Experiment gives CsF (Fm-3m) a formation enthalpy of -553.4 kJ/mol (298.15 K, evaluated thermochemical data). Calculations on rock-salt CsF (Fm-3m) with PBEsol yield a formation enthalpy of -2.66 eV/atom.

Measurements on AlHfNi2 (Fm-3m) find a formation enthalpy of -232.8 kJ/mol, or -0.6032 eV/atom (high-temperature direct synthesis calorimetry). Calculations on L21 AlHfNi$_2$ with BLYP yield a formation enthalpy of -0.63 eV/atom.

Calculations on CrO$_2$Pd delafossite with r²SCAN yield a formation enthalpy of -1.69 eV/atom.

Calculations on AlB2-type B$_2$Ho with LAK yield a formation enthalpy of -0.60 eV/atom.

As measured, Al3U (Pm-3m) has a formation enthalpy of -114.3 kJ/mol. With optB86b-vdW, we obtain for L12 Al$_3$U a formation enthalpy of -0.13 eV/atom.

Calculations on monoclinic Hg$_3$Se$_4$Tl$_2$ (C2/c, monoclinic) with SCAN yield a formation enthalpy of -0.29 eV/atom.

In the lab, Co2Si (Pnma) shows a formation enthalpy of -27.6 kcal/mol, or -0.399 eV/atom (Co2Si type, orthorhombic). Calculations on alpha-Co$_2$Si with vdW-DF2 yield a formation enthalpy of -0.19 eV/atom.

In the lab, O4Sr2Ti (I4/mmm) shows a formation enthalpy of -2309.2 kJ/mol, or -3.419 eV/atom (298 K). Calculations on Ruddlesden-Popper O$_4$Sr$_2$Ti (I4/mmm, tetragonal) with PBE yield a formation enthalpy of -3.05 eV/atom.

Calculations on L12 IrMn$_3$ (Pm-3m, cubic) with LAK yield a formation enthalpy of -0.37 eV/atom.

Experiment gives BeI2 (phase not stated) a formation enthalpy of -192.5 kJ/mol (298.15 K). With r2SCANh, we obtain for β-BeI$_2$ a formation enthalpy of -0.70 eV/atom.

In the lab, B4C (R-3m) shows a formation enthalpy of -71.58 kJ/mol (298 K). With vdW-DF-cx, we obtain for monoclinic B$_4$C (Cm, monoclinic) a formation enthalpy of -0.12 eV/atom.

With optB86b-vdW, we obtain for tetragonal Ag$_5$CsTe$_3$ (P4$_2$/mnm, tetragonal) a formation enthalpy of -0.27 eV/atom.

In the lab, MgTe (P63mc) shows a formation enthalpy of -209.3 kJ/mol (wurtzite, 298 K). With revPBE+D3, we obtain for wurtzite MgTe a formation enthalpy of -0.76 eV/atom.

Experiment gives OsSb2 (Pnnm) a formation enthalpy of -22.2 kJ/mol (powder, high-temperature direct synthesis calorimetry). Calculations on marcasite-type OsSb$_2$ with r2SCANh yield a formation enthalpy of -0.13 eV/atom.

Experiment gives RuSe2 (Pa-3) a formation enthalpy of -162.1 kJ/mol (298.15 K, static decomposition pressures). Calculations on cubic RuSe$_2$ with MS2 yield a formation enthalpy of -0.53 eV/atom.

Calculations on AlCNb$_2$ MAX phase with PBEsol yield a formation enthalpy of -0.58 eV/atom.

In experiments on CoP (Pnma), the formation enthalpy is -35 kcal/mol (298 K). With vdW-DF3-opt2, we obtain for CoP (Pnma) a formation enthalpy of -0.63 eV/atom.

As measured, Al3Ta (I4/mmm) has a formation enthalpy of -26.1 kcal/mol (298 K). With PBE, we obtain for D022 Al$_3$Ta (I4/mmm, tetragonal) a formation enthalpy of -0.32 eV/atom.

In the lab, ZrSi (Pnma) shows a formation enthalpy of -37 kcal/mol, or -0.802 eV/atom (FeB type, 298 K). Calculations on α-ZrSi (Pnma) with r²SCAN yield a formation enthalpy of -0.98 eV/atom.

Measurements on Ir2S3 (Pbcn) find a formation enthalpy of -58.4 kcal/mol (298 K). Calculations on Ir2S3 (Pbcn) with SCAN yield a formation enthalpy of -0.50 eV/atom.

Measurements on CeSn3 (Pm-3m) find a formation enthalpy of -234 kJ/mol, or -0.607 eV per atom (give or take 0.021, by direct calorimetry). Calculations on cubic CeSn$_3$ (Pm-3m, cubic) with vdW-DF3-opt2 yield a formation enthalpy of -0.56 eV/atom.

Experimentally, CaH2 (Pnma) has a formation enthalpy of -181.5 kJ/mol (single crystal, 298 K). With optB88-vdW, we obtain for orthorhombic CaH$_2$ a formation enthalpy of -0.70 eV/atom.

With vdW-DF-cx, we obtain for monoclinic BiO$_8$Se$_2$V (P2$_1$/c, monoclinic) a formation enthalpy of -1.40 eV/atom.

Calculations on Heusler Mn2VAl (Fm-3m) with vdW-DF3-opt2 yield a formation enthalpy of -0.33 eV/atom.